DFT results

| Compound | Symmetry | Case | Functional | Result | observed |
|---|---|---|---|---|---|
| MgPb₃Se₄ | Pm3̄m, No. 221 | - | PET-OMat-S (machine-learned potential) | G_Hill 25.86 GPa; modulus of elasticity (Hill average) 65.95 GPa; highest Γ-point phonon frequency of the simulation cell 98.40 cm^-1; Poisson's ratio (Hill) 0.275; polycrystalline P-wave velocity 3.435 km s⁻¹; polycrystalline shear wave velocity 1.913 km s⁻¹ | - |
| HfPtSi | Pnma, No. 62 | - | PET-OMAD-S (machine-learned potential) | G_Hill 93.16 GPa; modulus of elasticity (Hill average) 239.7 GPa; Poisson's ratio (Hill) 0.287; polycrystalline P-wave velocity 4.703 km s⁻¹; polycrystalline shear wave velocity 2.572 km s⁻¹; θ_D^el 340.4 K | - |
| rock-salt PbS | - | started as rocksalt | PET-OMAD-S (machine-learned potential) | G_Hill 25.23 GPa; modulus of elasticity (Hill average) 65.36 GPa; C11 136.2 GPa; C12 11.69 GPa; C44 12.34 GPa; Poisson's ratio (Hill) 0.295 | shear modulus = 31.9 GPa (295 K, Voigt-Reuss-Hill average of measured elastic constants), Young's modulus = 83.3 GPa (galena), C11 = 127 GPa (galena, single crystal, 298 K), C12 = 29.8 GPa (300 K), C44 = 25 GPa (galena, single crystal, 298 K), Poisson's ratio = 0.27 (295 K, Voigt-Reuss-Hill average of measured elastic constants) |
| 2H-ZnS | - | started as wurtzite | DFT (PBEsol) | G_Hill 33.80 GPa; modulus of elasticity (Hill average) 88.69 GPa; E − E_ZB 2.82 meV per atom; Poisson's ratio (Hill) 0.312; polycrystalline P-wave velocity 5.424 km s⁻¹ | shear modulus = 33.3 GPa (single crystal), Young's modulus = 87.3 GPa (single crystal), Poisson's ratio = 0.31 (single crystal); ZnS (phase not stated): longitudinal speed of sound = 5.51 km/s |
| ordered TiTa₀.₅Nb₀.₅C₂ | P4/mmm, No. 123 | - | MACE-MPA-0 (machine-learned potential) | G_Hill 210.3 GPa; modulus of elasticity (Hill average) 514.0 GPa; C11 577.8 GPa; C12 215.3 GPa; C13 131.1 GPa; C33 661.0 GPa | - |
| Mo₃Al | Immm, No. 71 | - | PET-OMat-S (machine-learned potential) | G_Hill 86.72 GPa; modulus of elasticity (Hill average) 227.8 GPa; Poisson's ratio (Hill) 0.314; polycrystalline P-wave velocity 6.162 km s⁻¹; polycrystalline shear wave velocity 3.211 km s⁻¹; θ_D^el 428.7 K | - |
| SrMg₃O₄ | Pm3̄m, No. 221 | - | PBEsol+D3(BJ) | G_Hill 93.35 GPa; modulus of elasticity (Hill average) 224.4 GPa; Poisson's ratio (Hill) 0.202; polycrystalline P-wave velocity 7.928 km s⁻¹; polycrystalline shear wave velocity 4.845 km s⁻¹; θ_D^el 701.2 K | - |
| La₂BiSb | P4/mmm, No. 123 | - | DFT (PBEsol) | G_Hill 29.64 GPa; modulus of elasticity (Hill average) 75.41 GPa; highest Γ-point phonon frequency of the simulation cell 129.7 cm^-1; energy relative to the composition-weighted average of LaSb and LaBi in their Fm3̄m forms 3.104 meV per atom; Poisson's ratio (Hill) 0.272; polycrystalline P-wave velocity 3.588 km s⁻¹ | - |